| compound | symmetry | system | experiment | functional | remark | result |
|---|---|---|---|---|---|---|
| BaSm2O3 | No. 164 | at the lattice parameters of BaLa2O3 | - | PBEsol | without LO-TO splitting | maximum zone-center phonon frequency (no LO-TO splitting) 290 cm⁻¹ |
| Mg2AgZn2Hg | C2/m | +2.25% biaxial strain in the (001) plane | - | WC | doubtful | strain energy per atom 10.35 meV per atom |
| Rb2SrSnS4 | No. 121 | - | - | PBEsol+D3 | - | computed energy band gap 2.3 eV |
| Ba2OsBiO6 | R-3 | at 6 GPa | - | r2SCAN | not the ground state | largest single-site spin moment (m_max) 1.604 Bohr magnetons |
| Na2LiInBr2Cl4 | P1 | - | - | TASK | - | electron effective mass 1.99 m0 |
| VTiSiC3 | P3m1 | +1.2% shear strain between [11-20] and [1-100] | - | PBEsol | - | lowest optical phonon frequency at Γ (imaginary shown as negative) 96.63 cm⁻¹ |
| Hf4AsGeN2 | No. 187 | - | - | MACE-MPA-0 (machine-learned potential) | - | bulk elastic modulus 156 GPa |
| SiO2 | I-42d | +2% uniaxial strain along [110] | unstrained SiO2 (amorphous, fused quartz glass): density 2.2 g/cm³ (293 K); unstrained SiO2 (β-cristobalite, I-42d): a = 5.07, c = 7.17 Å | r2SCAN | - | lattice parameter a 5.006 angstrom; c 7.285 angstrom; crystallographic density Dx 2.186 g cm⁻³; mean distance to the closest neighbouring atom 1.612 angstrom; minimum first-shell distance around Si 1.612 angstrom; longest Si bond length in the first coordination shell 1.612 angstrom |
| wurtzite indium(III) antimonide | - | - | InSb (F-43m): volume 33.98 Å³/atom (diffraction) | HSE06 | - | volume per atom 35 Å³/atom |
| Ni7Al | No. 139 | (100) plane strained biaxially by -0.75% | - | EAM (force field) | - | volume per atom 11 Å³/atom |
| Pt3Au | No. 123 | - | - | PBEsol | - | density of states N(E) averaged over approximately EF ± 0.2 eV 1.493 states/eV per atom; mean Fermi speed 3.268 10⁵ m/s; orientationally averaged unscreened plasma frequency 6.747 eV; Drude plasma frequency for light polarized in the basal plane 6.919 eV; c-axis Drude plasma frequency 6.388 eV; orientation-averaged ρλ product 5.468 10⁻¹⁶ Ω m² |
| Ca6S5Se | No. 12 | uniaxial [100] strain of -3%, laterally clamped | - | LDA | - | computed direct gap Eg,dir 2.644 eV |